{"formula": "1T-NbTe2", "xc": "r²SCAN+D3(BJ)", "V/N [Å³/atom]": 26.9, "lab value": "NbTe2 (C2/m): volume 26.20 Å³/atom (diffraction)"}
{"formula": "RuAl2", "sg": "I4/mmm", "case": "+2.25% uniaxial strain along [001]", "xc": "r2SCAN", "V/N [Å³/atom]": 13.9}
{"formula": "La2AgSn3", "sg": "Cm", "xc": "r2SCAN", "V/N [Å³/atom]": 27.6}
{"formula": "NiPt", "sg": "R-3m", "xc": "PBEsol", "V/N [Å³/atom]": 13.0}
{"formula": "BaSc2O2", "sg": "I4/mmm", "xc": "HSE06", "V/N [Å³/atom]": 24.5}
{"formula": "wurtzite GaP", "sg": "P63mc", "case": "+1.6% uniaxial strain along [11-20]", "xc": "r2SCAN", "V/N [Å³/atom]": 20.4, "lab value": "unstrained GaP (F-43m): volume 20.24 Å³/atom (diffraction)"}
{"formula": "Li6YLuAs4", "sg": "C2/m", "xc": "r2SCAN", "V/N [Å³/atom]": 17.1}
{"formula": "BaTeSe2", "sg": "P4mm", "case": "-2% biaxial strain in the (001) plane", "xc": "BEEF-vdW", "V/N [Å³/atom]": 31.7}
{"formula": "KC2N2I", "sg": "C2/m", "xc": "LDA", "V/N [Å³/atom]": 21.8}
{"formula": "HfScCu", "sg": "P4/mmm", "xc": "BEEF-vdW", "V/N [Å³/atom]": 19.2}
{"formula": "Pd5SbGe", "sg": "P4/mmm", "xc": "MACE-MPA-0 (machine-learned potential)", "V/N [Å³/atom]": 16.7}
{"formula": "Nb5Fe", "sg": "P4/mmm", "case": "(001) plane strained biaxially by -0.8%", "xc": "HISS", "V/N [Å³/atom]": 17.0}
{"formula": "RaSnF6", "sg": "R-3", "case": "at a pressure of 3 GPa", "xc": "PET-MAD-S 1.6 (machine-learned potential)", "V/N [Å³/atom]": 14.5}
{"formula": "CsY2TlS4", "sg": "P-6m2", "xc": "PBEsol", "V/N [Å³/atom]": 26.4}
{"formula": "NbFeCoSi", "sg": "F-43m", "xc": "HSE06", "V/N [Å³/atom]": 12.4}
{"formula": "CaCu2O3", "sg": "Pmmn", "xc": "optB88-vdW", "V/N [Å³/atom]": 12.3}
{"formula": "PbSn2S3", "sg": "P-3m1", "xc": "r2SCAN", "V/N [Å³/atom]": 25.2}
{"formula": "K2HfTaO6", "sg": "Fm-3m", "xc": "HSE06", "V/N [Å³/atom]": 13.5}
{"formula": "Pt2Cu3Ni3", "sg": "Fmmm", "xc": "HSE06", "remark": "doubtful", "V/N [Å³/atom]": 12.8}
{"formula": "ScTa3Ag4", "sg": "I4mm", "xc": "HSE12", "V/N [Å³/atom]": 18.0}
{"formula": "β-MoB", "sg": "Cmcm", "case": "+0.5% biaxial strain in the (010) plane", "xc": "r2SCAN", "V/N [Å³/atom]": 10.4, "lab value": "unstrained MoB (I41/amd): volume 10.23 Å³/atom (diffraction)"}
{"formula": "CaZn2WO6", "sg": "R3", "xc": "PBEsol", "V/N [Å³/atom]": 11.8}
{"formula": "La2Y2PSbBi2", "sg": "P2/m", "case": "(100) plane strained biaxially by +2.4%", "xc": "LDA", "V/N [Å³/atom]": 30.1}
{"formula": "Li2NaInCl6", "sg": "R3", "xc": "HSE06", "V/N [Å³/atom]": 22.4}